DFT results

[hybrid DFT (HSE06)] MnP-type WP (Pnma), -2% biaxial strain in the (010) plane: softest optical mode frequency at q = 0 (negative if unstable) = 136.6 1/cm
[DFT (r2SCAN)] Ca2BiSbO6 (C2/m): softest optical mode frequency at q = 0 (negative if unstable) = 47.95 1/cm
[DFT (r2SCAN)] SrPbV2O8 (P-3): softest optical mode frequency at q = 0 (negative if unstable) = -54.18 1/cm, mean electronic dielectric constant ε_∞ = 3.848, orientationally averaged refractive index in the long-wavelength limit = 1.962, signed birefringence (n_ε − n_ω) = -0.049
[SevenNet-l3i5 (machine-learned potential)] Mg3ZnSn2O8 (R-3m): softest optical mode frequency at q = 0 (negative if unstable) = 132.9 1/cm
[PET-OMat-S (machine-learned potential)] TiTaMo2 (F-43m): softest optical mode frequency at q = 0 (negative if unstable) = 143.9 1/cm
[DFT (r2SCAN)] wurtzite AlSb (P63mc): softest optical mode frequency at q = 0 (negative if unstable) = 51.38 1/cm, isotropic average of the lattice thermal conductivity tensor at 300 K = 52.56 W/m·K, basal-plane (⊥ c) lattice thermal conductivity at T = 300 K = 53.18 W/m·K, κ_L along the c axis at 300 K = 51.32 W/m·K, mean phonon thermal conductivity κ_ph at 300 K, excluding phonon-isotope scattering = 55.17 W/m·K [experiment: AlSb (F-43m): thermal conductivity = 57 W/(m K) (300 K, handbook value), thermal conductivity = 0.6 W/(cm K), or 60 W/(m K) (298 K, lattice part)]
[DFT (PBEsol)] Ga2SnTe4 (C2/m), on the lattice of Ga2GeTe4: softest optical mode frequency at q = 0 (negative if unstable) = 20.81 1/cm
[DFT (r2SCAN)] ThCr2Si2-type SrCo2Si2, +1% equibiaxial strain in (001), other strain components zero: softest optical mode frequency at q = 0 (negative if unstable) = 148.2 1/cm
[DFT (r2SCAN)] Au2NiGa (P4/mmm), on the lattice of Ir2NiGa: softest optical mode frequency at q = 0 (negative if unstable) = -46.15 1/cm
[DFT (PBEsol)] NiTa2O6 (nickel tantalate) (C2/m): softest optical mode frequency at q = 0 (negative if unstable) = -135.0 1/cm
[hybrid DFT (HSE06)] MgYSn2 (P4/mmm), +0.75% shear deformation between [001] and [110]: softest optical mode frequency at q = 0 (negative if unstable) = 85.03 1/cm
[DFT (PBEsol)] magnesium scandium selenide spinel: softest optical mode frequency at q = 0 (negative if unstable) = 60.78 1/cm